DFT results

SnGa<sub>4</sub>Se<sub>7</sub> (Pc) / HSE06 with spin-orbit coupling where it matters, at 300 K / conduction-band DOS effective mass from HSE06 0.40 mₑ
InSe (Pnnm) / G0W0 with spin-orbit coupling / computed band gap 1.4 eV [measured: InSe (phase not stated): band gap 1.23 eV (single crystal, 298 K, indirect)]
Tm<sub>2</sub>Te<sub>3</sub> (Fddd) / r2SCAN (remark: 4f moments left out) / magnetic moment per atom 0.0 μB per atom
ordered AgIn<sub>0.5</sub>Ga<sub>0.5</sub>TeSe (C2) / Slack's formula on r2SCAN+rVV10's elastic constants / κ<sub>L</sub> (Slack, 300 K) 0.7 W m-1 K-1
SrY2O4 (Pnma) / HSE06 / computed band gap 5.3 eV [measured: band gap 6.1 eV (vacuum-ultraviolet reflectance)]
Al<sub>3</sub>Ta<sub>5</sub>C (10-11) surface (P6<sub>3</sub>/mcm) / r2SCAN / surface energy 2.7 J/m^2
VMgCsF<sub>6</sub> (Imma) / r2SCAN+U / largest site-resolved magnetic moment 1.52 μ_B / net magnetization 0.00 T / energy of the lowest non-ferromagnetic order relative to the ferromagnetic state -1 meV per magnetic atom
AlOs<sub>5</sub>Hf<sub>4</sub> (P4/mmm) / r2SCAN, from the Fermi surface / average unscreened plasma frequency 4.30 eV
Y2ZnAl3 (R-3m) / r2SCAN / mean atomic volume 20 Å^3/atom
TiMnSm<sub>2</sub>O<sub>6</sub> (P2<sub>1</sub>/c) / r2SCAN+U (remark: 4f moments left out) / largest site-resolved magnetic moment 4.17 μ_B / net magnetization 0.00 T / energy of the lowest non-ferromagnetic order relative to the ferromagnetic state -3 meV per magnetic atom
Ge<sub>2</sub>Se<sub>3</sub> (R-3m) / r2SCAN+rVV10, from the Fermi surface / average unscreened plasma frequency 3.78 eV
Sr9Sn3N2 (P-3m1), (01-11) surface / r2SCAN / work function Φ 2.6 eV
Ga<sub>2</sub>Ge<sub>2</sub>O<sub>7</sub> (P2<sub>1</sub>/c) / HSE06 / computed band gap 4.5 eV
Ni<sub>3</sub>B<sub>2</sub>O<sub>6</sub> kotoite / r2SCAN / largest site-resolved magnetic moment 1.66 μ_B / net magnetization 0.00 T / energy of the lowest non-ferromagnetic order relative to the ferromagnetic state -9 meV per magnetic atom
CoW<sub>2</sub>B<sub>2</sub> (121) surface (Immm), no spin / r2SCAN / surface energy 3.6 J/m^2
RbSH (P21/m) / G0W0 with spin-orbit coupling / computed band gap 5.8 eV
Hf3GeO8 (I-42m) / r2SCAN / total (electronic + ionic) dielectric constant 22
Cd<sub>2</sub>SiS<sub>4</sub> (101) surface (I-42m) / r2SCAN / surface energy 0.3 J/m^2
Y2InSe (Cmcm) / PBEsol / electrical resistivity at 300 K 45 uOhm cm
CdSbS<sub>2</sub>Br (C2/m) / derived from AMSET without the carriers' screening of phonons (r2SCAN's bands fitted to HSE06's, with spin-orbit coupling), and from the phonons' Boltzmann equation (r2SCAN+rVV10) / ZT_max (p-type, T = 600 K, κ<sub>ph</sub> scaled from 300 K) 0.358
thortveitite-type Ca<sub>2</sub>As<sub>2</sub>O<sub>7</sub> / HSE06 / computed band gap 5.7 eV
HgAg<sub>2</sub>SiTe<sub>4</sub> (I-4) / r2SCAN+rVV10 / computed E<sub>P</sub> at the smallest direct gap 9.25 eV
InHgLu (P6<sub>3</sub>mc), gap: HSE06 / r2SCAN, with independent particles / film thickness required to reach an optical density of 3 at 193 nm 55 nm / n<sub>film</sub>(193 nm) 0.79 / optical constant k of the film at 193 nm 2.10
Ca2Pd3O8 (C2/m), temperature: 300 / r2SCAN+rVV10 / phonon thermal conductivity κ<sub>ph</sub> in the direction where it is highest, from the Boltzmann equation with r2SCAN at room temperature 21.92 W m-1 K-1 / isotopically pure average lattice thermal conductivity at room temperature (r2SCAN, BTE) 18.89 W m-1 K-1 / four-phonon (4ph) share of scattering among the phonons responsible for heat transport at room temperature from the Peierls–Boltzmann equation in r2SCAN 3.1 % / r2SCAN BTE mean free path Λ<sub>50</sub> at 50% thermal conductivity accumulation at room temperature 74.5 nm / κ<sub>ph</sub>,a (300 K, r2SCAN BTE) 12.58 W m-1 K-1 / lattice thermal cond. κ<sub>latt</sub> ∥ b (T = 300 K, r2SCAN, Boltzmann eq.) 21.92 W m-1 K-1
LaCN<sub>2</sub>Cl (P2<sub>1</sub>/m) / AMSET without the carriers' screening of phonons (r2SCAN's bands fitted to HSE06's, with spin-orbit coupling) / polar optical phonon (POP) fraction of intrinsic electron scattering at 900 K 99 % / n-type power factor anisotropy at 900 K (AMSET, best-axis peak over worst-axis value at the same doping) 3.0 / maximum n-type power factor along the best axis at 900 K (AMSET) 5.5 μW/(cm K²) / n-type electrical conductivity from AMSET at a carrier density of 10¹⁹ cm⁻³ and T = 900 K 2 S/cm / μ<sub>n</sub> from AMSET at 900 K and 10¹⁹ electrons/cm³ 1 cm² V⁻¹ s⁻¹
Sc3Zr2Sb3 (P63/mcm) / r2SCAN+rVV10, from the optical spectrum / Drude plasma frequency 3.03 eV
Co<sub>3</sub>Fe<sub>2</sub>Mn (P4/mmm) / revTPSS / largest site-resolved magnetic moment 3.04 μ_B / net magnetization 2.39 T / magnitude of the spin polarization at the Fermi level 37 % / energy of the lowest non-ferromagnetic order relative to the ferromagnetic state 151 meV per magnetic atom
ZnLaSbO (P4/nmm), gap: HSE06, wavelength: 365, period: 100, width: 30, height: 225 / r2SCAN with the gap of HSE06, with independent particles / n<sub>film</sub>(365 nm) 4.59 / optical constant k of the film at 365 nm 1.92
YInSe2 (R-3m) / HSE06 / computed smallest valence-to-conduction band separation at the same k-point 2.10 eV / computed E<sub>g</sub>^SOC 1.22 eV
wolframite InTaO4 (P2/c) / r2SCAN / magnetic moment per atom 0.0 μB per atom
SnNaI<sub>3</sub> (Cmc2<sub>1</sub>) / HSE06+D3 / computed band gap 2.5 eV
AlCuGeSe<sub>4</sub> (I-4) / derived from AMSET without the carriers' screening of phonons (r2SCAN's bands fitted to HSE06's, with spin-orbit coupling), and from the phonons' Boltzmann equation (r2SCAN) / ZT_max (p-type, T = 600 K, κ<sub>ph</sub> scaled from 300 K) 0.346